Computed values

| Formula | Space group | System | Theory | Remark | Result | expt. |
|---|---|---|---|---|---|---|
| YAuSn | P6_3mc | neutral Y_Au center, relative to the pure elements, supercell of 36 atoms | MACE-MPA-0 (machine-learned potential) | - | formation energy 2.3 eV | - |
| CoNiCuPd | Pmm2 | - | EAM (force field) | - | shear sound speed (polycrystalline) 2.214 km/s; Debye temperature derived from elastic moduli 320.7 K | - |
| W2V2S7Se | Pm | Cl_S center (site 4 of 7), with 14.3% chlorine | LDA | doubtful | density of states N(E) averaged over approximately E_F ± 0.4 eV 0.264 states/eV per atom | - |
| Ni6GeSi | P4/mmm | Al_Ni center (next to 8 Ni and 4 Si), with 8.33% aluminum | PBEsol | - | a 3.567 Å; c-axis lattice parameter 6.852 Å; average bond length at the dopant site (12 nearest neighbors) 2.465 Å; ΔV/V (per-atom volumes) 2.326 % | - |
| Pt2ZnCoO4 | P2/m | N substituting for O (next to 1 Co, 1 Pt and 2 Zn), 1 in 16 | r2SCAN | doubtful | density of states N(E) averaged over approximately E_F ± 0.4 eV 0.447 states/eV per atom | - |
| Mg2Be4P3N | Cm | - | PBEsol | - | CBM effective mass 0.53 m₀ | - |
| MoRu2Co | P4/mmm | - | PW91 | - | density of states N(E) averaged over approximately E_F ± 0.4 eV 0.908 states/eV per atom | - |
| villiaumite (sodium fluoride) | - | neutral H_i center, 32-atom host supercell | PW91 | doubtful | computed maximum bandgap in the neighbourhood of the Fermi energy 2.547 eV | undoped NaF (Fm-3m): band gap 11.5 eV |